{"compound": "Ni3AgN", "space_group": "Pm-3m", "system": "-3% biaxial strain in the (001) plane", "method": "DFT-LDA", "density of states within about 0.2 eV of the Fermi level [states/eV per atom]": 0.974, "largest spin moment on one atom [μB]": 0.000, "energy relative to the unstrained cell [meV/atom]": 27.35, "mean in-plane stress, positive in tension [GPa]": -14.85}
{"compound": "monoclinic InVO4", "space_group": "C2/m", "method": "HSE03", "theoretical smallest direct gap [eV]": 4.408}
{"compound": "chalcopyrite CuBS2", "system": "ε_biax = +3% in the (110) plane, all other strains zero", "method": "DFT (PBEsol)", "remark": "without LO-TO splitting", "highest zone-center phonon frequency [cm⁻¹]": 623}
{"compound": "Cs2BaMnBr6", "space_group": "P-3m1", "method": "r2SCAN meta-GGA", "largest spin moment on one atom [μB]": 4.625}
{"compound": "KMg2Cd2As3", "space_group": "R-3m", "method": "HISS", "theoretical smallest direct gap [eV]": 1.179, "hole mass (harmonic mean over directions) [m_e]": 0.166}
{"compound": "BaZnOTe", "space_group": "P3m1", "method": "r²SCAN+rVV10", "mean electron effective mass [electron masses]": 0.18}
{"compound": "Al2WO6", "space_group": "P-31m", "system": "-1.2% biaxial strain parallel to (0001)", "method": "DFT (PBEsol)", "theoretical smallest direct gap [eV]": 2.944}
{"compound": "Y2ZnFe3", "space_group": "R-3m", "method": "HISS", "remark": "doubtful", "volume [Å³ per atom]": 19.5}
{"compound": "MgAu2SiSe4", "space_group": "Pmn21", "method": "HSE06 hybrid DFT", "volume [Å³ per atom]": 26.0}
{"compound": "CaTl2SnSe4", "space_group": "I-42m", "method": "DFT (PBEsol)", "mean electron effective mass [electron masses]": 0.36}
{"compound": "Y2Fe2Ga", "space_group": "Immm", "method": "SevenNet-0 (machine-learned potential)", "remark": "doubtful: it relaxed to a cell whose proportions differ from the given one's by over 8%", "lowest optical phonon at the zone centre (negative if imaginary) [cm⁻¹]": 112.8}
{"compound": "LaAgTe2", "space_group": "P212121", "method": "N12", "formation energy [eV per atom]": -0.92}
{"compound": "Al6PAs5", "space_group": "C222", "method": "DFT (PBEsol)", "lowest optical phonon at the zone centre (negative if imaginary) [cm⁻¹]": 88.64, "mean electronic relative permittivity": 9.301, "mean lattice thermal conductivity at 300 K [W/(m K)]": 41.45, "mean lattice thermal conductivity at 300 K with a single isotope of each element [W/(m K)]": 41.45, "long-wavelength refractive index (mean over directions)": 3.050}
{"compound": "MnBiSbO6", "space_group": "P312", "method": "HSE06 hybrid DFT", "remark": "doubtful: the cell and its end members may not have kept one structure", "energy of mixing from MnSb2O6 and MnBi2O6 in the P-31m structure [meV/atom]": 6.385}
{"compound": "In2Ga2P3As", "space_group": "Cmm2", "method": "DFT (PBEsol)", "remark": "without LO-TO splitting", "highest zone-center phonon frequency [cm⁻¹]": 333}
{"compound": "HfTaV4", "space_group": "F-43m", "method": "HSE06 hybrid DFT", "theoretical band gap [eV]": 0.00}
{"compound": "OsSi4As4", "space_group": "P1", "method": "PBE0+SOC", "theoretical band gap [eV]": 2.46}
{"compound": "RhGe2", "space_group": "I4/mcm", "method": "PET-OMAD-S (machine-learned potential)", "shear modulus (Hill average) [GPa]": 51.45, "Young's modulus (Hill average) [GPa]": 137.4, "elastic constant C11 [GPa]": 225.6, "elastic constant C12 [GPa]": 101.3, "elastic constant C13 [GPa]": 90.74, "elastic constant C33 [GPa]": 239.0}
{"compound": "NaPbTeF", "space_group": "P4/nmm", "system": "under 6 GPa pressure", "method": "DFT-LDA", "volume [Å³ per atom]": 20.5}
{"compound": "MgPb2SnS4", "space_group": "P2/m", "method": "MACE-MPA-0 (machine-learned potential)", "volume [Å³ per atom]": 24.3}
{"compound": "NaIn2I3", "space_group": "Immm", "system": "-1.5% biaxial strain in the (010) plane", "method": "DFT (PBEsol)", "lowest optical phonon at the zone centre (negative if imaginary) [cm⁻¹]": 11.31, "mean electronic relative permittivity": 6.787, "long-wavelength refractive index (mean over directions)": 2.605}
{"compound": "NaBiZr2O6", "space_group": "Imm2", "method": "r2SCAN meta-GGA", "remark": "doubtful", "formation energy [eV per atom]": -2.80}
{"compound": "TiNi (nickel titanium)", "space_group": "Pnma", "method": "r2SCAN meta-GGA", "remark": "doubtful", "electron-phonon coupling constant λ": 0.285, "electrons' mean free path at 300 K [nm]": 5.181}
{"compound": "Y3SeS2F3", "space_group": "R32", "method": "DFT (PBEsol)", "formation energy [eV per atom]": -2.98}
{"compound": "smithsonite (ZnCO3)", "space_group": "R-3c", "method": "DFT-LDA", "formation energy [eV per atom]": -1.87, "experiment": "formation enthalpy -812.78 kJ/mol (smithsonite, 298 K)"}
{"compound": "Ge3N4", "space_group": "P31c", "method": "r2SCAN meta-GGA", "remark": "without LO-TO splitting", "highest zone-center phonon frequency [cm⁻¹]": 900, "experiment": "Ge3N4 (Fd-3m): highest zone-centre phonon 854 cm⁻¹ (polycrystal, Raman)"}
{"compound": "Ba7SrO8", "space_group": "P-6m2", "method": "rigid-ion Morse (force field)", "bulk modulus [GPa]": 57}
{"compound": "KAg2SbSe3S", "space_group": "Cm", "method": "DFT (PBEsol)", "shear modulus (Hill average) [GPa]": 8.63, "Young's modulus (Hill average) [GPa]": 23.34, "Poisson's ratio (Hill average)": 0.352, "longitudinal speed of sound in a polycrystal [km/s]": 2.759, "transverse speed of sound in a polycrystal [km/s]": 1.317}
{"compound": "YPdAl2", "space_group": "Cmcm", "method": "DFT-LDA", "density of states within about 0.2 eV of the Fermi level [states/eV per atom]": 0.484}
{"compound": "hexagonal InFeO3", "space_group": "P63/mmc", "system": "at 12 GPa", "method": "DFT-LDA", "remark": "not the ground state", "theoretical band gap [eV]": 0.00}
{"compound": "Ag2CuPSe4", "space_group": "I-4", "method": "r2SCAN meta-GGA", "volume [Å³ per atom]": 23.3}
{"compound": "SrNb2Si2C", "space_group": "P4/mmm", "method": "HSE06 hybrid DFT", "remark": "without LO-TO splitting", "highest zone-center phonon frequency [cm⁻¹]": 623}